When Ta2GaC (space group P63/mmc, no. 194) (at 15 GPa) is calculated with r2SCAN, the calculated band gap is 0.00 eV. When ZnSnSeTe (space group P3m1, no. 156) is calculated with rVV10, the formation enthalpy is -0.33 eV per atom. We ran GW (G0W0@HSE06) on MgZnS2 (space group P-4m2) (+1.5% biaxial strain in the (001) plane) and found that its calculated minimum vertical band gap is 4.512 eV. When sodium manganese(III) oxide (NaMnO2) (space group P-1, no. 2) (on the lattice of AgMnO2) is calculated with LDA+U, the magnetization M is 0.00 μB/atom. We ran LDA on Co6IrPt (space group P4/mmm, no. 123) and found that its electronic DOS in a window of about ±0.2 eV centered on the Fermi energy is 1.615 states/eV per atom, its spin polarization near the Fermi level is -26.16 % and its largest local spin magnetic moment μ_spin is 1.700 μ_B. We ran r2SCAN on NbAu (space group P4/mmm, no. 123) (-1% biaxial strain in the (001) plane) and found that its (001) out-of-plane strain is 1.345 %. When TaNbCo4Mo2 (space group P-4m2, no. 115) (on the lattice of TaNbW4Mo2) is calculated with OFR2, the calculated band gap is 0.00 eV. When ordered Mg0.25Cd0.75Te (space group I-42m, no. 121) (-1.5% biaxial strain in the (110) plane) is calculated with HSE06, the electron effective mass is 0.13 m₀. We ran PBEsol on Cr3Co (space group Cmcm) (remark: doubtful) and found that its magnetization M is 0.69 μB/atom. When Li2AgAsI6 (space group R-3) (at 6 GPa) is calculated with PBEsol, the mh* (harmonic average over directions) is 0.416 m₀. We ran PET-OMat-S (machine-learned potential) on YRu4Pb6 (space group I-42m, no. 121) and found that its cell volume per atom is 23.3 Å^3/atom. We ran PBEsol on niobium diarsenide (NbAs2) (space group C2/m, no. 12) (+2.4% biaxial strain in the (001) plane) and found that its cell volume per atom is 18.3 Å^3/atom. Measurements on unstrained NbAs2 (C2/m) find a volume of 18.01 Å³/atom (295 K, diffraction). We ran PBEsol on PbCrF4 (space group C2/m) and found that its lowest optical-branch frequency at the BZ center (negative for an imaginary mode) is 85.18 cm⁻¹. We ran r2SCAN on MnNi2Bi3S6 (space group C2/m, no. 12) and found that its electronic DOS in a window of about ±0.4 eV centered on the Fermi energy is 0.379 states/eV per atom, its spin polarization near the Fermi level is 44.48 % and its largest local spin magnetic moment μ_spin is 3.097 μ_B. When In3Au2Co2Sb3 (space group P3m1, no. 156) is calculated with HSE06, the elastic tensor component C33 is 107.3 GPa, the elastic tensor component C44 is 28.09 GPa, the Poisson's ratio (Hill) is 0.374, the polycrystalline P-wave velocity is 3.529 km/s, the shear sound speed (polycrystalline) is 1.584 km/s and the ΘD (elastic) is 193.4 K. We ran r2SCAN on GeSc2Te4 (space group I-4, no. 82) and found that its cell volume per atom is 37.5 Å^3/atom. We ran PET-OMat-S+D3(BJ) (machine-learned potential) on C6H4ClNO2 (space group P-1, no. 2) (at 4.5 GPa) and found that its cell volume per atom is 9.1 Å^3/atom. In the lab, C6H4ClNO2 (P-1) at ambient pressure shows a volume of 11.01 Å³/atom (90 K, diffraction). We ran r2SCAN on Nb4Mn4Ni4Zn3Ga (space group P-43m) and found that its cell volume per atom is 13.0 Å^3/atom. We ran HSE06+D3 on alpha-carbon monoxide (space group P213, no. 198) (at 1 GPa) and found that its cell volume per atom is 18.7 Å^3/atom. When a nanosheet of GST-124 (GeSb2Te4) (+2% uniaxial strain along a shortest lattice vector) is calculated with PBEsol, the mean nearest-neighbour (NN) spacing is 2.941 Å, the separation of the outermost nuclei along the surface normal is 10.84 Å, the shortest bond length from Ge to its first coordination sphere is 2.786 Å, the maximum distance from Ge to its first-shell neighbors is 2.812 Å and the in-plane transverse strain is -0.493 %. When Fe3Zn (space group Fm-3m, no. 225) is calculated with MACE-MPA-0 (machine-learned potential), the cell volume per atom is 12.3 Å^3/atom. When Zr3Bi2Sn (space group Cmcm, no. 63) is calculated with PBEsol, the bulk modulus K is 94 GPa. When Ti4RuFe3 (space group I4/mmm, no. 139) (-0.75% biaxial strain in the (001) plane) is calculated with SevenNet-l3i5 (machine-learned potential), the E_strained − E_unstrained is 1.478 meV per atom and the half-trace of the in-plane stress tensor (compression negative) is -2.405 GPa. When Fe2Ni9Sn (space group P4/mmm, no. 123) is calculated with rVV10 (remark: without LO-TO splitting), the top zone-centre optical mode is 272 cm⁻¹.